Simulation summary

PW91 gives PtNi (R-3m) a DOS near E_F (about ±0.2 eV) of 1.442 states/eV per atom, a mean carrier speed at the Fermi energy of 3.375 10⁵ m/s, a spin polarisation near the Fermi level of -66.73 % and a maximum spin magnetic moment on a single atom of 0.766 μB. Experimentally, Ni0.5Pt0.5 (alloy, Fm-3m) has an ordered moment of 0.28 μB (for Ni, magnetic diffuse neutron scattering).
GFN1-xTB (tight binding) predicts that ordered W0.5Mo0.5Se2 (Pmmn) has an atomic volume of 19 Å^3/atom.
PBE+D3(BJ) predicts that lithium tellurite (Li2TeO3) (C2/c) (-2.4% biaxial strain in the (001) plane) has a reciprocal of the direction-averaged inverse hole effective mass of 3.443 m_e, a strain energy per atom of 4.891 meV atom⁻¹ and an average in-plane stress (tensile positive) of -2.294 GPa.
DFT (PBEsol) predicts that cinnabar-phase mercury selenide has a DOS near E_F (about ±0.2 eV) of 0.413 states/eV per atom.
PET-OMat-S (machine-learned potential) predicts that theta-Ga2Cu (P4/mmm) has a G_Hill of 18.39 GPa, a VRH Young's modulus of 50.85 GPa, a C11 of 107.6 GPa, a C12 of 35.20 GPa, a C13 of 68.67 GPa and a C33 of 98.92 GPa.
hybrid DFT (HSE06) gives SnGe2N4 (R3m) a theoretical VBM–CBM gap of 1.9 eV.
DFT (PBE) gives CuPt-ordered In0.5Al0.5P (-1.5% biaxial strain in the (0001) plane) an atomic volume of 23 Å^3/atom.
DFT (r2SCAN) gives Ba2BiTaO6 (P21/c) an average distance from the Ba site to its 6 nearest neighbors of 2.878 Å.
DFT (PBE) gives B2AlP2As (P3m1) (+2.4% uniaxial strain along [0001], other dimensions held) a strain energy per atom of 7.302 meV atom⁻¹ and a uniaxial stress σ (positive in tension) of 6.456 GPa.
DFT (r2SCAN) predicts that α-boron (R-3m) (-1.6% biaxial strain in the (10-10) plane) has a theoretical VBM–CBM gap of 1.4 eV. In the lab, unstrained B (phase not stated) shows a band gap of 1.55 eV (298 K).
DFT (PBE) predicts that lutetium niobate (LuNbO4) (P21) (remark: doubtful) has a reciprocal of the direction-averaged inverse hole effective mass of 2.256 m_e.
rev-vdW-DF2 gives Ge2Sc2Te5 (P-3m1) (on the lattice of Ge2Ga2Te5) an avg. NN distance r_NN of 2.886 Å and an average distance from the Sc site to its 6 nearest neighbors of 2.922 Å.